DFT results

| crystal | symmetry | system | method | volume [Å³ per atom] | experiment |
|---|---|---|---|---|---|
| MgRh2In | #123 | - | PBEsol | 15.4 | - |
| AlInWO6 | #149 | biaxially strained by +2% in the (10-10) plane | BEEF-vdW | 11.2 | - |
| SrGaSi | #187 | - | HISS+SOC | 23.8 | - |
| Ag3Sb | #59 | biaxially strained by +0.75% in the (010) plane | MS0 | 19.0 | unstrained Ag3Sb (Pmmn): volume 19.03 Å³/atom (diffraction) |
| KTlZn2F6 | Fm-3m | - | PET-MAD-S 1.6 (machine-learned potential) | 13.6 | - |
| Hf2TaMo3 | P4mm | - | r2SCAN | 17.8 | - |
| GaAlPSb | #24 | - | PBEsol | 24.3 | - |
| Mg3Y3PtSi2 | #189 | - | PET-OMat-S (machine-learned potential) | 21.4 | - |
| Tl3VSeS3 | #160 | - | r2SCAN | 28.0 | - |
| Al5P2Sb3 | #5 | - | vdW-DF-C09 | 25.9 | - |
| InAl3Sb4 | #121 | biaxially strained by +1% in the (100) plane | PET-OMAD-S (machine-learned potential) | 30.6 | - |
| 4H-SnS2 | - | external pressure of 4 GPa | PET-OMAD-S+D3(BJ) (machine-learned potential) | 19.6 | - |